DD-r2SCANH with spin-orbit coupling gives Tl2SiS4 (P-1) a lowest direct band-to-band transition energy minus band gap in DD-r2SCANH of 0.15 eV.
r²SCAN gives InGa3O6 (Cm) an E_form of -1.93 eV atom⁻¹.
r2SCANh gives Cs4NaLu3Ta2O12 (P21212) a volume of 17.8 Å3/atom.
r²SCAN gives SnSe (P21/m) a theoretical min. direct gap of 0.93 eV. Experiment gives SnSe (orthorhombic layered Pmcn, Pnma) a smallest direct gap of 1.05 eV (300 K, polarised white-light reflection/transmission).
phonons alone in PBEsol, with the spins held in order, at 300 K predicts that Co3Ni (Pm-3m) has a ρph(300 K) of 2.03 uOhm cm and a phonon-limited electron mean free path at 300 K of 67.3 nm.
r²SCAN predicts that ZnGa₂GeAs₄ (I4̄2m) has an E_form of -0.34 eV atom⁻¹.
r2SCAN+rVV10 predicts that Sr3YO4 (P2/c) has an energy width ΔE of the transparent range above the lowest plasmon resonance of 2.93 eV, a hyperbolic window width ΔE of 0.00 eV, a metric chroma (C*) of 87, a L* colour parameter of 50, a colour coordinate a* of 58 and a b* (yellowness/blueness) of 66.
r2SCAN+rVV10 predicts that CaIn₂Se₄ (Cccm) has a bulk elastic modulus of 37 GPa.
ensemble Monte Carlo (on r2SCAN's valleys corrected by HSE06, with an input set by hand) predicts that Li₃MgGeP₃ (Cm) (bands: hse06, direction: fastest, kelvin: 300, field: 100, length: 50, deformation: 1.4) (remark: with an input chosen by hand, with couplings borrowed from higher states) has an electron drift velocity at 100 kV/cm of 1.54 10⁷ cm/s, an ensemble-averaged electron energy at a field strength of 100 kV/cm of 0.104 eV, a mean electron velocity over the first 50 nm of travel (E = 100 kV/cm) of 1.51 10⁷ cm/s and a MC-simulated electron mobility μn along the applied field of 330 cm2/V·s.
r²SCAN predicts that Gd₃W₂P₃N₁₂ (Ia3̄d) (remark: the magnetic order is undecided) has a largest local moment of 6.87 μB, a μ_0M_s of 0.00 T and an energy of the lowest non-ferromagnetic order relative to the ferromagnetic state of -1 meV per magnetic atom.
r2SCAN, from the Fermi surface predicts that La₈Ti₃W₁₃O₅₁ (P3m1) has a directionally averaged Drude plasma energy of 2.74 eV.
r²SCAN gives RaIn4Se7 (P31) a theoretical Eg of 1.63 eV.